DFT results

When the (10-10) surface of Y6MoSb2 [P-62m] (21.0 Å film) is calculated with LDA, the work function φ is 3.21 eV.
We ran LDA on a neutral cadmium-site vacancy (V_Cd) (next to 4 Se) in orthorhombic Cd4SSe3 [Amm2, orthorhombic] (32-atom cell) (remark: doubtful: the moment doesn't fit the electron count, so bands are partly filled on this k-mesh) and found that its total spin magnetic moment of the cell is 0.557 Bohr magnetons and its maximum local spin moment is 0.111 Bohr magnetons.
When LaY2Ga3N6 [C2] is calculated with PBEsol, the volume is 14.0 Å3/atom.
When a neutral potassium-site vacancy (V_K) in orthorhombic ZnK2Po2 [Ibam, orthorhombic] (30-atom cell, from the pure elements) is calculated with PET-MAD-S 1.6 (machine-learned potential), the formation energy is 2.57 eV.
We ran PBEsol+DMFT on hexagonal CuCoSr2P2 [P-6m2, hexagonal] and found that its maximum PM-phase persistent d-shell moment is 0.697 Bohr magnetons and its largest instantaneous d-electron local moment is 1.495 Bohr magnetons.
When a monoclinic PdPb2Cl6(001) slab [P21/c, monoclinic] (8.1 Å film) is calculated with r2SCAN, the calculated band-gap energy is 1.97 eV.
When boron on the oxygen site (B_O) (4-fold site) in orthorhombic Pb3O4 [Pbam, orthorhombic] (1 in 16) is calculated with r2SCAN+rVV10 (remark: doubtful: it relaxed to a cell whose proportions differ from the given one's by over 8%), the total spin magnetic moment of the cell is 1 Bohr magnetons and the maximum local spin moment is 0.351 Bohr magnetons.
We ran LDA on the (001) surface of β-SbO2 [C2/c] (6.5 Å film) and found that its work function φ is 5.20 eV.
When a neutral oxygen-site vacancy (V_O) (3-fold site) in orthorhombic AgPdO3 [Cmmm, orthorhombic] (30-atom cell, from the pure elements) is calculated with HSE06 (remark: doubtful: it includes the strain energy of another functional's geometry), the formation energy is 0.93 eV.
When a free-standing 2D crystal of orthorhombic VSe2 [Cmce, orthorhombic] (4 layers) is calculated with r2SCAN+D3(BJ), the E_vac − E_CBM is 5.32 eV.
When Hf substituting for Ta (site 2 of 3) in TiTa3Mo4 [P4/mmm] (1 in 12) is calculated with r2SCAN+SOC, the DOS within ~0.4 eV of EF is 1.039 states/eV per atom.
When Ag substituting for Cd in CdHg5S6 [P1] (1 in 4) is calculated with DD-PBE0, the calculated widest gap in the density of states around EF is 1.103 eV, the total spin magnetic moment of the cell is 1 Bohr magnetons and the maximum local spin moment is 0.203 Bohr magnetons.
When tetragonal HgCd4SeTe4 [I-4, tetragonal] is calculated with LDA (remark: doubtful: it includes the strain energy of another functional's geometry), the formation energy per atom is -0.33 eV atom⁻¹.
We ran r2SCAN on tetragonal PbMnSc [P4/nmm, tetragonal] and found that its DOS within ~0.4 eV of EF is 0.472 states/eV per atom, its spin polarization near EF is -40.97 %, its Voigt–Reuss–Hill shear modulus is 43.83 GPa, its aggregate Young's modulus Y (VRH) is 109.2 GPa, its second-order elastic constant C11 is 122.4 GPa and its second-order elastic constant C12 is 59.06 GPa.
When gallium on the aluminum site (Ga_Al) in antiperovskite AlLa3N (1 in 8) is calculated with HSE06, the ΔE_sub is -0.31 eV.
We ran PBEsol on a (110) film of ThAu2In (about 12 Å thick, with Hg for the outermost Au) and found that its ⟨dNN⟩ is 3.009 angstrom, its geometric thickness (center to center of the outermost atoms) is 10.88 angstrom and its distance from a substituent to the closest unsubstituted atom of the slab is 3.052 angstrom.
When a tetragonal Mg2Ba3(101) slab [P4/mmm, tetragonal] (8.4 Å film) is calculated with HSE03, the calculated band-gap energy is 0.00 eV.
When a neutral Ta vacancy in a sheet of Zr2TaSe6 (36-atom cell) is calculated with r2SCAN, the DOS within ~0.4 eV of EF is 0.219 states/eV per atom.
We ran PBEsol+DMFT on a neutral cobalt-site vacancy (V_Co) (site 3 of 3) in tetragonal PtCo3 [I4/mmm, tetragonal] (32-atom cell) (remark: doubtful: the cell, or its vacuum, may be too small for this result) and found that its maximum PM-phase persistent d-shell moment is 1.425 Bohr magnetons and its largest instantaneous d-electron local moment is 1.826 Bohr magnetons.
When monoclinic Zn2MgO3 [Cc, monoclinic] is calculated with HSE06, the calculated widest gap in the density of states around EF is 3.236 eV and the calculated energy separation between the highest filled and lowest empty states is 3.236 eV. In the lab, Zn2MgO3 (alloy, P63mc) shows a band gap of 3.99 eV (film, optical transmission).
We ran GAM on monoclinic Bi6Se4S2Te3 [Cm, monoclinic] (remark: doubtful: it includes the strain energy of another functional's geometry) and found that its formation energy per atom is -0.15 eV atom⁻¹.
When a neutral scandium-on-indium antisite defect (Sc_In) (site 2 of 2) in rhombohedral In2ScRbCl6 [R3, rhombohedral] (40-atom cell, from the pure elements) is calculated with r2SCAN (remark: doubtful: it includes the strain energy of another functional's geometry), the formation energy is -1.58 eV.
We ran r2SCAN on a trigonal IrNaS2(11-20) slab [P-3m1, trigonal] (5.4 Å film) and found that its work function φ is 4.51 eV.
We ran MS1 on a neutral magnesium-on-gold antisite defect (Mg_Au) in tetragonal Au2Mg4Ca [P42/mnm, tetragonal] (28-atom cell) and found that its DOS within ~0.4 eV of EF is 0.408 states/eV per atom.